ZnAl2S4 [Fd-3m] by DFT-r2SCAN -> formation energy -1.20 eV/atom
BaRh₂P₂ [No. 139] by DFT-r2SCAN -> formation energy -1.10 eV/atom
Y₈TcSi₇O₂₈ [No. 1] by DFT-r2SCAN -> formation energy -3.35 eV/atom
MnRhBi₃ [No. 65] by r2SCAN+rVV10 -> formation energy -0.16 eV/atom
Zn₃In₂O₆ [No. 1] by DFT-r2SCAN -> formation energy -1.69 eV/atom
Ge32O [C2], no spin by DFT-r2SCAN -> formation energy -0.04 eV/atom
SrAl₂Ge₂ [No. 164] by r2SCAN+rVV10 -> formation energy -0.49 eV/atom
Pr₃Pd₄Ge₄ [No. 71] by DFT-r2SCAN -> formation energy -0.90 eV/atom
Li₃BaGe₂ [No. 12] by DFT-r2SCAN -> formation energy -0.45 eV/atom
Cu3AsTe4 [I-42m] by DFT-PBEsol -> formation energy 0.01 eV/atom
zinc-blende cadmium(II) telluride [No. 216], spin-unpolarized by r2SCAN+rVV10 -> formation energy -0.52 eV/atom; vs expt.: CdTe (F-43m): formation enthalpy = -93 kJ/mol, or -0.48 eV/atom (298 K, thermochemical tables)
HfCoAs [No. 129] by DFT-r2SCAN -> formation energy -0.73 eV/atom
La₈RuIr₂₄Al₁₅ [No. 35] by DFT-r2SCAN -> formation energy -0.88 eV/atom
CuRh2O4 [I41/amd] by DFT-r2SCAN -> formation energy -0.85 eV/atom
Ba₃NiRu₂O₉ [No. 194] by DFT-r2SCAN -> formation energy -2.08 eV/atom
Mg₃₁ZrC₄₈ [No. 8] by DFT-r2SCAN -> formation energy 0.11 eV/atom